Computed values

Compound, Symmetry, System, Functional, Net magnetic moment [μB per atom], measured
GdKTe2, R-3m, "+1.5% [1-100] uniaxial strain, lateral dimensions fixed", PBEsol, 1.75, -
Co2Nb, P63/mmc, under biaxial strain of +0.8% in the (0001) plane, rVV10, 0.23, -
As2FeV, Pmc21, +−+− spin arrangement, LDA, 0.00, -
LiMgPdSn-type CoFeGaMn, -, -, PBEsol+SOC, 0.76, "saturation moment per atom 0.8025 μB (5 K, SQUID magnetometry)"